Calculated properties

cubic yttrium oxyfluoride (F-43m) / B1WC / calculated band-gap energy: 7.40 eV; vs lab value: YOF (R-3m): band gap = 7.2 eV (powder)
ordered PtGe<sub>0.5</sub>Si<sub>0.5</sub> (Fm-3m) / SCAN+rVV10 / mean density of states in a window of roughly ±0.2 eV centred on E<sub>F</sub>: 0.332 states/eV per atom / average Fermi velocity: 9.778 10⁵ m/s
ordered Na<sub>2</sub>AuP<sub>0.5</sub>Sb<sub>0.5</sub> (Amm2) / PBEsol+D3(BJ)-ATM+SOC / formation energy: -0.42 eV per atom
Hg<sub>2</sub>MgSe<sub>2</sub>Te (Cm) / WC (remark: doubtful: the gap is so narrow that the bands may be crossed or inverted) / calculated direct band gap: 0.144 eV
AlNiRu<sub>2</sub> (Pmm2) / HSE06 / calculated band-gap energy: 0.00 eV
PbSSnTe (C2/m) / r2SCAN / mean atomic volume: 29.3 Å3/atom
HfTiMoCu (P4mm) / HSE06 / mean density of states in a window of roughly ±0.2 eV centred on E<sub>F</sub>: 0.667 states/eV per atom / average Fermi velocity: 4.431 10⁵ m/s
CaTe<sub>6</sub>Zn<sub>5</sub> (P-31m) / r2SCAN / formation energy: -0.45 eV per atom
FrHgLiTe<sub>2</sub> (I-4m2) / PBEsol / mean atomic volume: 33.2 Å3/atom
Au (I4/mmm) / LDA (remark: doubtful: it relaxed to a cell whose proportions differ from the given one's by over 8%) / mean atomic volume: 16.8 Å3/atom; vs lab value: Au (Fm-3m): volume = 16.88 Å³/atom (293 K, diffraction)
MgCdZnO3 (P3m1), -1% biaxial strain in the (0001) plane / PBEsol / lowest zone-center optical phonon frequency (negative if imaginary): 47.31 cm-1 / Tr(κ<sub>L</sub>)/3 at 300 K: 15.25 W/m-K / κ<sub>L</sub> perpendicular to c at 300 K: 19.01 W/m-K / c-axis lattice thermal conductivity at 300 K: 7.717 W/m-K / κ<sub>l</sub>,avg (300 K, no isotope scattering): 16.16 W/m-K
GeNiTi (Pnma), -1% axial strain in the [010] direction / r2SCAN / elastic strain energy: 0.801 meV per atom / σ (uniaxial, tension positive): -1.863 GPa